Computed values

Mo2S2SeTe (P3m1) | hybrid DFT (HSE06) | theoretical band gap 0.8 eV
cubic perovskite SrNbO3 (Pm-3m) | DFT-PBEsol | V/N 13 Å³/atom [expt.: SrNbO3 (Pnma): volume = 13.07 Å³/atom (diffraction)]
NaF2, sheet | DFT (r2SCAN) | mean nearest-neighbour distance 2.091 Å | distance between the outermost atomic planes 0.000 Å | unit-cell parameter a 4.103 Å | cell parameter along the b axis 7.644 Å | ⟨d_NN⟩ (Na site, 4-fold coordination) 2.169 Å
α-quartz SiO2 (P3221), (0001) biaxial strain, ε = -0.5% | DFT-PBE | strain perpendicular to the (0001) plane 0.098 %